Computed values

K3LuCl6 (R-3) / DFT-PBE / calculated band-gap energy 5.29 eV
corderoite (Hg3S2Cl2) (I213) / DFT-PBE / calculated band-gap energy 1.95 eV; vs experiment: band gap = 2.56 eV (indirect)
IrAsTe (Pmn21) / DFT-HSE06 / calculated band-gap energy 0.66 eV
perovskite KNiF3 (Pm-3m) / DFT-HSE06 / calculated band-gap energy 6.21 eV; vs experiment: band gap = 6.2 eV (cubic perovskite, approximate value)
KZnP (P63/mmc) / DD-RSH-CAM with spin-orbit coupling / calculated band-gap energy 1.96 eV
KBiF6 (R-3) / PBE0 / calculated band-gap energy 6.65 eV
CsCuC2 (P42/mmc) / DD-r²SCANH with spin-orbit coupling / calculated band-gap energy 3.83 eV
Rb2Lu3SbS4 (R-3m) / DFT-HSE06 / calculated band-gap energy 0.46 eV
RbTeF5 (Cmcm) / DFT-r2SCAN / calculated band-gap energy 5.99 eV
TlF (P63/mmc) / DFT-HSE06 / calculated band-gap energy 3.77 eV
AlHTe (I-4) / DFT-HSE06 / calculated band-gap energy 3.62 eV
MgAlSiN3 (P21) / DD-r²SCANH / calculated band-gap energy 6.60 eV
PbSnO3 (R3m) / r²SCANh / calculated band-gap energy 2.78 eV; vs experiment: PbSnO3 (Fd-3m): band gap = 2.8 eV (powder, UV-vis diffuse reflectance)
Ca3N2 (P-3m1) / r²SCAN+rVV10 / calculated band-gap energy 2.21 eV; vs experiment: Ca3N2 (α, anti-bixbyite, Ia-3): band gap = 1.55 eV
Pm2O3 (C2/m) / DFT-r2SCAN (remark: 4f levels left out) / calculated band-gap energy 4.22 eV
Li3CuSiO4 (Fmm2) / DFT-r2SCAN / calculated band-gap energy 2.35 eV
calcite-type AlBO3 / DFT-HSE06 / calculated band-gap energy 7.97 eV
BaPbHgF6 (P-6) / PBE0 / calculated band-gap energy 5.24 eV
LiB3O5 (Amm2) / r²SCANh / calculated band-gap energy 3.98 eV; vs experiment: LiB3O5 (Pna21): optical gap = 8.0 eV (single crystal, absorption edge at 155 nm)
K2CuAlP2 (Ibam) / DD-r²SCANH with spin-orbit coupling / calculated band-gap energy 2.02 eV
ZnMoO4 (P2/c) / DFT-HSE06 / calculated band-gap energy 3.56 eV; vs experiment: band gap = 3.22 eV (wolframite)
KAlSi3O8 (Cm) / DD-RSH-CAM / calculated band-gap energy 10.06 eV
demicheleite-(Cl) (BiSCl) (Pnma) / HSE06+D3 / calculated band-gap energy 2.47 eV; vs experiment: band gap = 1.89 eV (experimental value quoted from Springer Materials)
ScNiSi (Pnma) / DFT-r2SCAN / calculated band-gap energy 0.00 eV
RbSn2Cl5 (I4/mcm) / HSEsol / calculated band-gap energy 3.72 eV
YZnPO (R-3m) / DFT-HSE06 / calculated band-gap energy 2.05 eV
Th4N4Se3 (Amm2) / GW (G0W0 from r²SCAN) / calculated band-gap energy 2.16 eV
BiSbTeS2 (P21/c) / DFT-HSE06 / calculated band-gap energy 1.44 eV
RaThBr6 (P-31c) / DFT-HSE06 / calculated band-gap energy 5.46 eV
CuAuO (I4/mmm) / DFT-HSE06 / calculated band-gap energy 1.48 eV
Li2NiTeO6 (Fdd2) / r²SCAN+U / calculated band-gap energy 1.87 eV
CoO (P63mc) / r²SCAN+U / calculated band-gap energy 1.27 eV